α-SrTa2O6: theory against experiment

### Volume
| source | value | notes |
|---|---|---|
| hybrid DFT (HSE06) | 13.19 Å³/atom | calculated |
| revTPSS | 13.27 Å³/atom | calculated |
| optB86b-vdW | 13.21 Å³/atom | calculated |
| r2SCANh | 13.11 Å³/atom | calculated |
| DFT-PBE | 13.52 Å³/atom | calculated |
| MS2 | 13.12 Å³/atom | calculated |
| revPBE+D3 | 13.27 Å³/atom | calculated |
| optB88-vdW | 13.33 Å³/atom | calculated |
| PBE+D3 | 13.24 Å³/atom | calculated |
| PBE0 | 13.18 Å³/atom | calculated |
| DFT-PBEsol | 13.05 Å³/atom | calculated |
| DFT (LDA) | 12.68 Å³/atom | calculated |
| DFT (r2SCAN) | 13.18 Å³/atom | calculated |
| revPBE | 13.81 Å³/atom | calculated |
| lab | 13.12 Å³/atom | diffraction |

### Band gap
| source | value | notes |
|---|---|---|
| DFT-PBEsol | 3.34 eV | calculated |
| r2SCAN with its own U and V, on the r2SCAN structure | 4.66 eV | calculated |
| vdW-DF2 | 3.27 eV | calculated |
| DFT (LDA) | 3.41 eV | calculated |
| GW (G0W0 from r2SCAN) | 5.28 eV | calculated |
| TASK, on the r2SCAN structure | 4.40 eV | calculated |
| HSE06, corrected for spin-orbit coupling | 4.81 eV | calculated |
| SCAN | 3.89 eV | calculated |
| vdW-DF-cx | 3.36 eV | calculated |
| DFT-PBE | 3.29 eV | calculated |
| PBE0 | 5.59 eV | calculated |
| DFT (r2SCAN) | 3.82 eV | calculated |
| MS2 | 3.57 eV | calculated |
| G0W0 from r2SCAN, on the r2SCAN structure | 5.30 eV | calculated |
| lab | 4.4 eV | powder, diffuse-reflection absorption spectroscopy |